Calculated properties

Task: estimate the LDA result for H4 O3 Sr1 [#26].
Answer: computed widest band gap in the vicinity of the Fermi level 4.405 eV and computed energy gap between occupied and unoccupied states 4.405 eV

Task: estimate the r2SCAN result for a zinc dopant on an aluminum site (Zn(Al)) (site 3 of 3) in ordered Ga0.5Al0.5As [#156] (substitution level 1/9).
Answer: computed widest band gap in the vicinity of the Fermi level 1.164 eV and computed energy gap between occupied and unoccupied states 0.000 eV

Task: estimate the r²SCAN+D4 result for a bismuth dopant on a tellurium site (Bi(Te)) in ordered BeTe0.75Se0.25 [#215] (substitution level 1/12).
Answer: computed widest band gap in the vicinity of the Fermi level 1.692 eV and computed energy gap between occupied and unoccupied states 0.000 eV

Task: estimate the PBEsol result for a neutral zinc-site vacancy (V(Zn)) (next to 1 S and 3 Se) in S1 Se2 Zn3 [#156] (supercell size: 24 atoms) (remark: doubtful: the moment doesn't fit the electron count, so bands are partly filled on this k-mesh).
Answer: computed widest band gap in the vicinity of the Fermi level 1.383 eV and computed energy gap between occupied and unoccupied states 0.000 eV

When MgF2 (P42/mnm) is measured, the band gap is 12.2 eV.
Q: What does HSE06@PBE give for MgF2 [Imma]?
A: The computed widest band gap in the vicinity of the Fermi level is 8.561 eV and the computed energy gap between occupied and unoccupied states is 8.561 eV.

Q: What does AM05 give for ordered Ge0.1Si0.9 [#160]?
A: The computed widest band gap in the vicinity of the Fermi level is 0.467 eV and the computed energy gap between occupied and unoccupied states is 0.467 eV.

In the lab, Zr0.5Ti0.5O2 (alloy, Pbcn) shows a band gap of 3.65 eV (diffuse reflectance at room temperature).
Q: What does HSE03 give for ordered Zr0.5Ti0.5O2 [#12]?
A: The computed widest band gap in the vicinity of the Fermi level is 4.771 eV and the computed energy gap between occupied and unoccupied states is 4.771 eV.

Q: What does RPBE give for Ge substituting for B in a sheet of BN (1 in 16)?
A: The computed widest band gap in the vicinity of the Fermi level is 2.928 eV and the computed energy gap between occupied and unoccupied states is 0.987 eV.

Q: What does revPBE give for MgGaAlO4 [Imma]?
A: The computed widest band gap in the vicinity of the Fermi level is 3.920 eV and the computed energy gap between occupied and unoccupied states is 3.920 eV.

Measurements on undoped BiSI (Pnma) find a band gap of 1.5 eV (powder, room-temperature diffuse reflectance).
Task: estimate the r²SCAN+rVV10 result for a lead dopant on a bismuth site (Pb(Bi)) in demicheleite-(I) (BiSI) (substitution level 1/8).
Answer: computed widest band gap in the vicinity of the Fermi level 2.029 eV and computed energy gap between occupied and unoccupied states 0.000 eV

When YN (Fm-3m) is measured, the band gap is 1.5 eV.
Task: estimate the LAK result for B1 YN.
Answer: computed widest band gap in the vicinity of the Fermi level 0.791 eV and computed energy gap between occupied and unoccupied states 0.791 eV

Q: What does PBEsol give for Ge substituting for In in Al2ScInN4 [R3m] (1 in 4)?
A: The computed widest band gap in the vicinity of the Fermi level is 0.763 eV and the computed energy gap between occupied and unoccupied states is 0.000 eV.

As measured, CrO3 (Ama2) has an optical gap of 2.0 eV (crystalline).
Task: estimate the rVV10 result for CrO3 [Ama2].
Answer: computed widest band gap in the vicinity of the Fermi level 1.852 eV and computed energy gap between occupied and unoccupied states 1.852 eV

When H2NiO2 (P-3m1) is measured, the optical gap is 3.7 eV (approximate, p-type, discharged electrode material, optical absorption) and the ordered moment is 2 μB (beta, brucite type, powder, for Ni, neutron diffraction).
Task: estimate the r²SCAN0 result for brucite-type H2NiO2.
Answer: computed widest band gap in the vicinity of the Fermi level 5.845 eV, computed energy gap between occupied and unoccupied states 5.845 eV and largest on-site spin moment 1.771 μ_B

In experiments on ThOS (P4/nmm), the band gap is 2.22 eV (single crystal, single-crystal optical absorption).
Task: estimate the r2SCAN result for ThOS [P4/nmm].
Answer: computed widest band gap in the vicinity of the Fermi level 1.526 eV and computed energy gap between occupied and unoccupied states 1.526 eV

Experimentally, MgZn2O3 (alloy, P63mc) has a band gap of 3.99 eV (film, optical transmission).
Task: estimate the PBEsol0 result for Ni substituting for Zn (site 1 of 2) in MgZn2O3 [P3m1] (25% Ni) (remark: doubtful: the k-mesh, or the interpolation on it, may be too coarse).
Answer: computed widest band gap in the vicinity of the Fermi level 0.246 eV, computed energy gap between occupied and unoccupied states 0.000 eV and total spin magnetic moment of the cell 2.079 μ_B

Task: estimate the HSE06 result for ordered Ge0.25Si0.75 [#156].
Answer: computed widest band gap in the vicinity of the Fermi level 0.981 eV and computed energy gap between occupied and unoccupied states 0.981 eV

Experiment gives undoped GaN (phase not stated) a band gap of 3.4 eV (direct, approximate).
Task: estimate the PBE result for a neutral N interstitial in GaN [R-3m] (28-atom cell).
Answer: computed widest band gap in the vicinity of the Fermi level 1.018 eV and computed energy gap between occupied and unoccupied states 0.000 eV

Task: estimate the PBE result for a fluorine dopant on an oxygen site (F(O)) (4-fold site) in Cu7 In1 O4 [#12] (substitution level 1/12).
Answer: computed widest band gap in the vicinity of the Fermi level 0.342 eV and computed energy gap between occupied and unoccupied states 0.000 eV

Q: What does PBEsol give for a sulfur dopant on a nitrogen site (S(N)) in gamma-Ge3N4 [#227] (substitution level 1/16)?
A: The computed widest band gap in the vicinity of the Fermi level is 0.632 eV and the computed energy gap between occupied and unoccupied states is 0.000 eV.

Task: estimate the HSE06 result for ordered PbTe0.25Se0.75 [#221].
Answer: computed widest band gap in the vicinity of the Fermi level 0.550 eV and computed energy gap between occupied and unoccupied states 0.550 eV

Q: What does mBJ give for a hafnium dopant on an indium site (Hf(In)) in ordered In0.75Ga0.25N [#215] (substitution level 1/12)?
A: The computed widest band gap in the vicinity of the Fermi level is 1.118 eV and the computed energy gap between occupied and unoccupied states is 0.000 eV.

Q: What does HSE06@PBE give for a neutral silicon antisite on the germanium site (Si(Ge)) (site 4 of 5) in ordered Sn0.1Si0.4Ge0.5 [#8] (supercell size: 30 atoms)?
A: The computed widest band gap in the vicinity of the Fermi level is 0.851 eV and the computed energy gap between occupied and unoccupied states is 0.851 eV.

Q: What does HSE06 give for a phosphorus dopant on a tellurium site (P(Te)) in ordered WSe1.5Te0.5 [#156] (x_P = 25%)?
A: The computed widest band gap in the vicinity of the Fermi level is 0.852 eV and the computed energy gap between occupied and unoccupied states is 0.000 eV.